Calculated properties

Task: estimate the MACE-MPA-0 (machine-learned potential) result for ScInO₃ [Imma, No. 74].
Answer: volume 12.7 Å³ per atom

Task: estimate the LDA result for Ru₂NbTi [Fm3̄m, No. 225].
Answer: volume 14.5 Å³ per atom

Q: What does LDA give for Ge₂TeSe₄S₂ [C2, No. 5]?
A: The volume is 22.4 Å³ per atom.

Q: What does r²SCAN give for Ta₂ZnO₆ [C2/m, No. 12]?
A: The volume is 12.2 Å³ per atom.
Experiment gives Ta2ZnO6 (Pbcn) a volume of 11.32 Å³/atom (diffraction).

Q: What does HSE give for Ca2Cu3Si [R-3m]?
A: The volume is 17.7 Å³ per atom.

Task: estimate the HSE result for Fe₄NbSc [F4̄3m, No. 216].
Answer: volume 14.9 Å³ per atom

Task: estimate the GGA-PBEsol result for CuBaGe₃ [I4mm, No. 107].
Answer: volume 20.5 Å³ per atom

Task: estimate the Stillinger-Weber (force field) result for Zn5S2Se3 [R3m].
Answer: volume 21.6 Å³ per atom

Q: What does OFR2 give for GaCuRhCa₂ [Imm2, No. 44] (pressurized to 2 GPa)?
A: The volume is 19.5 Å³ per atom.

Q: What does HISS give for CrNb₃C₄ [Pm3̄m, No. 221]?
A: The volume is 10.6 Å³ per atom.

Q: What does HSE give for Pt₂PdFe [P4/mmm, No. 123]?
A: The volume is 14.6 Å³ per atom.

Q: What does HSE give for SnSrBa [F4̄3m, No. 216]?
A: The volume is 46.6 Å³ per atom.

Q: What does HSE give for ZnCuAgSiTe₄ [I4̄, No. 82]?
A: The volume is 28.5 Å³ per atom.

Q: What does r²SCAN give for AlLaSeS [Pm, No. 6]?
A: The volume is 23.9 Å³ per atom.

Q: What does r²SCAN give for Ga₂Sr₃Se₆ [I4/mmm, No. 139]?
A: The volume is 27.6 Å³ per atom.

Q: What does r²SCAN give for Pt5Pd [P4/mmm]?
A: The volume is 15.2 Å³ per atom.

Task: estimate the optB88-vdW result for Ba2Te3S [P1].
Answer: volume 38.9 Å³ per atom

Q: What does optPBE-vdW give for InCoMn₂ [F4̄3m, No. 216] (ε_biax = -0.5% in the (111) plane) (remark: not the ground state)?
A: The volume is 14.6 Å³ per atom.

Task: estimate the HSE result for ZnCdSi₂As₄ [I4̄, No. 82].
Answer: volume 22.8 Å³ per atom

Q: What does optB88-vdW give for Al₃CuTi [I4mm, No. 107]?
A: The volume is 15.1 Å³ per atom.

Q: What does PET-OMat-S (machine-learned potential) give for GaRuCa₂N [P4/mmm, No. 123]?
A: The volume is 19.0 Å³ per atom.

Q: What does r2SCAN+rVV10 give for AlZn₂Mn₃ [Cmmm, No. 65]?
A: The volume is 13.5 Å³ per atom.

Q: What does LDA give for Al₈NiTi₂ [P4/mmm, No. 123]?
A: The volume is 14.8 Å³ per atom.

Q: What does GGA-PBEsol give for Cd₂Li₂Rb₂Se₃S [C2, No. 5]?
A: The volume is 25.5 Å³ per atom.

Task: estimate the TM result for Cd3HgF8 [Pm].
Answer: volume 12.2 Å³ per atom

Task: estimate the HSE result for NaK₂RbI₄ [P2/m, No. 10].
Answer: volume 44.4 Å³ per atom

Q: What does BEEF-vdW give for As3Se2 [R-3m]?
A: The volume is 24.0 Å³ per atom.

Task: estimate the GGA-PBEsol result for AlTl₂H₅ [P4/mmm, No. 123].
Answer: volume 14.8 Å³ per atom

Task: estimate the rev-vdW-DF2 result for MoWTe₄ [P6̄m2, No. 187].
Answer: volume 26.6 Å³ per atom

Task: estimate the GGA-PBEsol result for MoPt2-type VPt2 [Immm] (+2% biaxial strain in the (001) plane).
Answer: volume 14.5 Å³ per atom
Experimentally, unstrained VPt2 (Immm) has a volume of 14.39 Å³/atom (diffraction).

Task: estimate the HSE result for Sr2Sc3InO8 [Cm] (+0.75% biaxial strain in the (100) plane).
Answer: volume 12.9 Å³ per atom

Q: What does r²SCAN give for AuNaBaF₆ [C2, No. 5]?
A: The volume is 17.1 Å³ per atom.